Q: What does HSE06 give for CaNaF3 in P6_3/mmc?
A: The calculated E_gap is 7.06 eV.

Task: estimate the PBEsol result for Zn2Ba in Imma.
Answer: net magnetization 0.00 Bohr magnetons per atom

Task: estimate the r2SCAN+D4 result for C4H8N2S2 in C2/c.
Answer: heat of formation 0.03 eV per atom

Task: estimate the G0W0 from r2SCAN result for Na6O8S2 in R3m (start: r²SCAN).
Answer: minimum direct G0W0 band gap (r2SCAN starting point) 6.53 eV and minimum direct gap minus fundamental gap from G0W0 on top of r2SCAN 0.01 eV

Q: What does r²SCAN give for WTiB2 in Pmc2_1?
A: The heat of formation is -0.82 eV per atom.

Task: estimate the r²SCAN result for Ru5B2P in I4/mcm.
Answer: crystallographic density Dx 10.24 g/cm^3, energy above the lowest-energy combination of other phases 143 meV atom⁻¹, atomisation energy per atom 6.12 eV per atom and electronic density of states at the Fermi level N(EF) 0.79 per eV per atom

Q: What does r²SCAN give for potassium hexafluorotantalate(V) in P-31c?
A: The net magnetization is 0.00 Bohr magnetons per atom.

Q: What does r2SCAN+U give for Mn2Rb3As2F13 in C2/m?
A: The crystallographic density Dx is 4.00 g/cm^3.

Q: What does r2SCANh give for rutile TiO2 in P42/mnm?
A: The heat of formation is -3.35 eV per atom.
In experiments on it, the formation enthalpy is -945 kJ/mol (rutile, 298.15 K).

Q: What does HSE06 give for MgZn3Te4 in P-4m2?
A: The calculated E_gap is 2.38 eV.
Measurements on MgZn3Te4 (alloy, F-43m) find a band gap of 2.4 eV (UV-vis-NIR transmittance).

Q: What does PBE give for zircon-type calcium chromate(VI)?
A: The net magnetization is 0.00 Bohr magnetons per atom.

Q: What does vdW-DF-cx give for arsenious sulfide in R3c?
A: The crystallographic density Dx is 3.33 g/cm^3 and the energy above the lowest-energy combination of other phases is 32 meV atom⁻¹.
Measurements on As2S3 (orpiment, monoclinic, P21/c) find a density of 3.46 g/cm³.

Task: estimate the r²SCAN result for Al6MgTb in Fm-3m.
Answer: atomic volume 18.3 Å³/atom

Task: estimate the r2SCAN+rVV10 result for Ta2CCl2 in R-3m (no spin).
Answer: atomic volume 16.9 Å³/atom

Q: What does r²SCAN give for CeMoN3 in R-3c (remark: the magnetic order is undecided)?
A: The net magnetization is 0.08 Bohr magnetons per atom.

Q: What does HSE06 give for Pb2Li2S3 in C2/c?
A: The calculated smallest direct band-gap energy Eg,dir is 1.56 eV.